First-principles data

r2SCAN gives Al2Ga2In3Sb7 (R3m, No. 160) (remark: doubtful: the gap is so narrow that the bands may be crossed or inverted) a calculated E_g of 0.09 eV.
HSEsol+SOC gives TaHf2Se4Te2 (P3m1, No. 156) (+1% uniaxial strain along [1-100], other dimensions held) a calculated E_g of 0.00 eV.
PBEsol+DMFT predicts that MnCd2I5Cl (Cm, No. 8) has a calculated E_g of 2.69 eV.
DSH gives cubic CaSiO3 perovskite (+2% uniaxial strain along [001]) a calculated E_g of 7.12 eV.
HSE06 predicts that BaPb3O4 (I4mm) (-0.75% uniaxial strain along [100]) has a calculated E_g of 2.78 eV.
LDA predicts that InIrHfMg (F-43m, No. 216) has a calculated E_g of 0.79 eV.
r2SCAN gives Mg2LaTaO6 (R-3) a calculated E_g of 4.84 eV.
HSE06 predicts that Cu2Ni3Co (P3m1, No. 156) has a calculated E_g of 0.00 eV.
r2SCAN gives K6B2Sb3As (P1) a calculated E_g of 1.45 eV.
HSE03 gives PtGe2 (Fm-3m, No. 225) (on the lattice of PtSn2) a calculated E_g of 0.00 eV. Experiment gives unstrained PtGe2 (Pnnm) a band gap of 0 eV (metallic, no gap).
WC predicts that AlYPAs (P3m1, No. 156) has a calculated E_g of 1.13 eV.
r²SCAN+D3(BJ) predicts that SbP (P-3m1, No. 164) has a calculated E_g of 0.00 eV.
LDA predicts that NiZrHf2 (P4/mmm, No. 123) has a calculated E_g of 0.00 eV.
HSE06 predicts that InAg2BS4 (I-4, No. 82) has a calculated E_g of 2.15 eV.
HSE06 predicts that AlFe2Zr2 (Immm, No. 71) has a calculated E_g of 0.00 eV.
DD-r²SCANH predicts that SrThF6 (Fm-3m) has a calculated E_g of 12.82 eV.
HSE06 predicts that SrPdAuSi2 (F222) has a calculated E_g of 0.00 eV.
HSE06 predicts that Th4N4BrF3 (I4mm) has a calculated E_g of 3.87 eV.
HSE06 predicts that chalcopyrite ZnSiP2 (I-42d, No. 122) (at 10 GPa) has a calculated E_g of 1.82 eV. In experiments on ZnSiP2 (chalcopyrite, I-42d) at ambient pressure, the band gap is 2.07 eV (298 K, pseudodirect, possibly indirect).
HSE06 predicts that ordered Cd0.25Zn0.75S (Amm2, No. 38) (-0.8% biaxial strain in the (001) plane) has a calculated E_g of 2.83 eV. Experiment gives Cd0.25Zn0.75S (alloy, P63mc) a band gap of 3.2 eV (film, optical absorption).
HSE06 predicts that V2TaHfGe2 (P4mm, No. 99) has a calculated E_g of 0.00 eV.
HSE06 predicts that ZnAu2Pt (P4/mmm, No. 123) (on the lattice of NiAu2Zn) has a calculated E_g of 0.00 eV.
HISS gives Ga7P2Bi3Sb2 (R3m) a calculated E_g of 0.00 eV.
HSE12+SOC gives Ca5SrS6 (C2/m, No. 12) a calculated E_g of 3.73 eV.
PBEsol gives Zn3MgSTe3 (Pmm2, No. 25) a calculated E_g of 0.93 eV.
HSE06 predicts that NbNaSe3 (R-3, No. 148) has a calculated E_g of 1.59 eV.
HSE06 gives Cu2Rb2OSe (Amm2, No. 38) a calculated E_g of 2.32 eV.
PBEsol predicts that ordered Ga0.5Al0.5N (R3m, No. 160) (at 2 GPa) has a calculated E_g of 2.71 eV.
DD-RSH-CAM predicts that Ba3OTe2 (P-3m1, No. 164) has a calculated E_g of 2.35 eV.
r2SCAN predicts that BaRbAs (P4/nmm, No. 129) has a calculated E_g of 1.05 eV.
r2SCAN gives HfZnSc2O6 (R3, No. 146) a calculated E_g of 4.78 eV.
LDA predicts that ZnNiCoSi (F-43m, No. 216) has a calculated E_g of 0.00 eV.